We ran DFT-r2SCAN on Ca at the Ba position in cubic Ba4SrB3N6 (#229) (1 in 8) and found that its length of lattice vector a is 7.934 Å, its average nearest-neighbor distance at the 6-coordinate dopant site is 2.656 Å and its relative change in volume per atom is -2.633 %. We ran MACE-MPA-0 (machine-learned potential) on neutral antisite Al on the Cu sublattice in triclinic Pt4Cu2Al9 (#2) (30-atom cell, from the pure elements) and found that its E_f is 1.1 eV. When trigonal ZrNiAuAl (#164) is calculated with DFT-HSE06, the density of electronic states g(E) within roughly 0.2 eV on either side of the Fermi level is 0.376 states/eV per atom. When rock-salt KI is calculated with AM05, the isotropic aggregate V_P is 2.432 km/s, the polycrystalline shear wave velocity is 1.373 km/s and the Debye temperature Θ_D from the average sound velocity is 127.3 K. Experiment gives KI (Fm-3m) a longitudinal speed of sound of 2.62 km/s (at 298 K), a transverse speed of sound of 1.387 km/s (rock salt, single crystal, 298 K, Hill average of single-crystal constants, ultrasonic pulse) and a Debye temperature of 132 K (cubic). When K2CdGeSe2S2 (C2) is calculated with DFT-HSE06, the computed E_gap is 3.3 eV. When trigonal Mo2PtC (#164) is calculated with DFT-HSE06, the computed E_gap is 0.0 eV. We ran PBEsol+SOC on U4Te3O4 (I4/mmm) (remark: doubtful) and found that its density of electronic states g(E) within roughly 0.4 eV on either side of the Fermi level is 1.753 states/eV per atom. When Ca at the Sc position in rhombohedral ScCrS3 (#148) (1 in 6) is calculated with v2-sregTM, the total spin magnetic moment of the cell is 17.07 Bohr magnetons and the largest single-site spin moment (m_max) is 2.857 Bohr magnetons. When the orthorhombic YZn4Ga2(110) surface (#65) (7.7 Å film) is calculated with MGGAC, the E_vac − E_F is 4.5 eV. When a (10-10) film of MgSc2SnO6 (about 9 Å thick (on the ordered crystal's own axes), with Ga for the outermost Sc) is calculated with DFT-PBEsol, the ionization potential (IP) is 6.2 eV. When W at the Ge position in monoclinic Gd2GeO5 (#14) (1 in 4) is calculated with DFT-PBEsol, the total spin magnetic moment of the cell is 57.98 Bohr magnetons and the largest single-site spin moment (m_max) is 6.871 Bohr magnetons. We ran DFT-PBEsol on the neutral O vacancy in monoclinic AcMnOTe2 (#12) (30-atom cell) (remark: not the ground state) and found that its density of electronic states g(E) within roughly 0.4 eV on either side of the Fermi level is 0.386 states/eV per atom, its near-E_F spin polarization is 8.77 %, its total spin magnetic moment of the cell is 24.66 Bohr magnetons and its largest single-site spin moment (m_max) is 3.826 Bohr magnetons.